With r²SCAN, we obtain for MgZn2(AsO4)2 [#14] a mean atomic volume of 13.2 Å^3/atom. Measurements on Rb2LiVS4 (Fddd) find a volume of 27.53 Å³/atom (diffraction). With r2SCAN+rVV10, we obtain for Rb2LiVS4 [Fddd] a mean atomic volume of 27.1 Å^3/atom. As measured, GaN (P63mc) has a volume of 11.52 Å³/atom (diffraction). With r²SCAN, we obtain for cubic GaN a mean atomic volume of 11.4 Å^3/atom. Calculations on Ba2LuBiO6 [#148] with r²SCAN yield a mean atomic volume of 15.5 Å^3/atom.